Calculated properties

Calculations on cobalt pentlandite (Co9S8) (+2% biaxial strain parallel to (001)) with PET-OMAD-S (machine-learned potential) yield a volume of 13.5 Å³ per atom. Experiment gives unstrained Co9S8 (Fm-3m) a volume of 14.39 Å³/atom (diffraction).